- Ga2AlAs3 in P3m1: PW91 directional harmonic mean hole mass ⟨1/mh*⟩⁻¹ 0.145 m_e
- Sr₂HfZrO₆ in P4/mmm: WC (remark: doubtful) directional harmonic mean hole mass ⟨1/mh*⟩⁻¹ 1.228 m_e
- Ge4SSe3 in Pm, -0.8% biaxial strain in the (001) plane: rev-vdW-DF2 (remark: doubtful) directional harmonic mean hole mass ⟨1/mh*⟩⁻¹ 0.437 m_e
- ordered W₀.₅Mo₀.₅O₃ in Pmm2: PBE (remark: doubtful: the gap is so narrow that the bands may be inverted) directional harmonic mean hole mass ⟨1/mh*⟩⁻¹ 1.665 m_e
- GaBNP in P-6m2, +0.5% biaxial strain in the (0001) plane: r2SCAN+rVV10 directional harmonic mean hole mass ⟨1/mh*⟩⁻¹ 0.266 m_e
- beta-NaS in P63/mmc: r²SCAN directional harmonic mean hole mass ⟨1/mh*⟩⁻¹ 1.047 m_e
- Be3ZnO3Se in Pm, -1.5% uniaxial strain along [100]: PBEsol (remark: doubtful) directional harmonic mean hole mass ⟨1/mh*⟩⁻¹ 0.429 m_e
- Al4SbAs3 in P3m1: r²SCAN directional harmonic mean hole mass ⟨1/mh*⟩⁻¹ 0.286 m_e
- SnGe2SeTe2 in P3m1: LDA directional harmonic mean hole mass ⟨1/mh*⟩⁻¹ 0.095 m_e
- Y₂Se₂Te in I4̄m2: PBEsol directional harmonic mean hole mass ⟨1/mh*⟩⁻¹ 0.972 m_e
- rocksalt AgCl in Fm3̄m, at a pressure of 4 GPa: r2SCAN+D3(BJ) directional harmonic mean hole mass ⟨1/mh*⟩⁻¹ 0.634 m_e
- CSi₅N₈ in I4̄, ε_[001] = -1%, uniaxial: GFN1-xTB (tight binding) directional harmonic mean hole mass ⟨1/mh*⟩⁻¹ 2.366 m_e, strain energy 0.686 meV per atom, σ_uniaxial (tensile > 0) -2.367 GPa
- Ba2SrTi3O9 in Cmmm, +2% biaxial strain in the (001) plane: r²SCAN (remark: doubtful) directional harmonic mean hole mass ⟨1/mh*⟩⁻¹ 1.219 m_e
- K₂MnS₂ in Ibam, ε_[100] = +0.8%, uniaxial: PBEsol directional harmonic mean hole mass ⟨1/mh*⟩⁻¹ 0.922 m_e, max. atomic spin moment ms 4.058 Bohr magnetons, strain energy 0.040 meV per atom, σ_uniaxial (tensile > 0) 0.179 GPa [experiment: unstrained K2MnS2 (orthorhombic K2MnS2 type, Ibam): ordered moment 2.279 μB (single crystal, for Mn, 4 K, single-crystal neutron diffraction)]
- HfP₂S₆ in Fdd2, -0.5% (001) biaxial strain: PBEsol directional harmonic mean hole mass ⟨1/mh*⟩⁻¹ 1.476 m_e, strain energy 0.135 meV per atom, ⟨σ∥⟩ (tension positive) -0.083 GPa
- TlCdI₃ in Cmcm: LDA directional harmonic mean hole mass ⟨1/mh*⟩⁻¹ 0.652 m_e
- ordered MoS₀.₂₅Se₁.₇₅ in P3m1, +2% (0001) biaxial strain: r2SCAN+D3(BJ) directional harmonic mean hole mass ⟨1/mh*⟩⁻¹ 0.930 m_e, strain energy 10.91 meV per atom, ⟨σ∥⟩ (tension positive) 4.374 GPa
- wurtzite-derived MgGeN₂, -1% (001) biaxial strain: LDA directional harmonic mean hole mass ⟨1/mh*⟩⁻¹ 0.629 m_e, strain energy 2.728 meV per atom, ⟨σ∥⟩ (tension positive) -3.647 GPa
- Li2HOCl in Pnma, +2.4% biaxial strain in the (001) plane, other dimensions held: PBEsol (remark: doubtful) directional harmonic mean hole mass ⟨1/mh*⟩⁻¹ 4.759 m_e
- YScO₃ in P3m1: PBE directional harmonic mean hole mass ⟨1/mh*⟩⁻¹ 0.919 m_e
- Ga₂AlP₃ in P6₃mc: RPBE+D3 directional harmonic mean hole mass ⟨1/mh*⟩⁻¹ 0.302 m_e
- InSc3O6 in Pm: rev-vdW-DF2 (remark: doubtful) directional harmonic mean hole mass ⟨1/mh*⟩⁻¹ 1.321 m_e
- TiSiO₄ in P2₁/c, lattice fixed to that of SnSiO₄: TASK directional harmonic mean hole mass ⟨1/mh*⟩⁻¹ 1.596 m_e
- ScInAlN3 in I4mm: PBEsol (remark: doubtful) directional harmonic mean hole mass ⟨1/mh*⟩⁻¹ 0.586 m_e
- ordered MoSe₁.₅Te₀.₅ in P3m1, +1.6% (0001) biaxial strain: LDA directional harmonic mean hole mass ⟨1/mh*⟩⁻¹ 0.981 m_e, strain energy 6.826 meV per atom, ⟨σ∥⟩ (tension positive) 3.381 GPa
- CaPbTe₂ in P4/mmm: GLLB-SC directional harmonic mean hole mass ⟨1/mh*⟩⁻¹ 0.160 m_e
- Hf₂TiSiO₈ in I4̄m2: PBE directional harmonic mean hole mass ⟨1/mh*⟩⁻¹ 4.787 m_e
- InGaAlP3 in Cc: LDA directional harmonic mean hole mass ⟨1/mh*⟩⁻¹ 0.219 m_e
- TiSiC₂ in P3m1, -2.4% (0001) biaxial strain: GLLB-SC directional harmonic mean hole mass ⟨1/mh*⟩⁻¹ 0.869 m_e
- 6H-SiC in P63mc, +3.6% shear strain between [11-20] and [0001]: GFN1-xTB (tight binding) directional harmonic mean hole mass ⟨1/mh*⟩⁻¹ 0.951 m_e, strain energy 5.311 meV per atom, shearing stress 4.185 GPa [experiment: unstrained SiC (6H, P63mc): hole mass 1 m_e]
- BaCaZr2O6 in Amm2: PBEsol (remark: doubtful) directional harmonic mean hole mass ⟨1/mh*⟩⁻¹ 2.181 m_e
- CaCu₂O₄ in I4₁/a, -1.5% (001) biaxial strain: BLYP+D3 (remark: doubtful) directional harmonic mean hole mass ⟨1/mh*⟩⁻¹ 4.211 m_e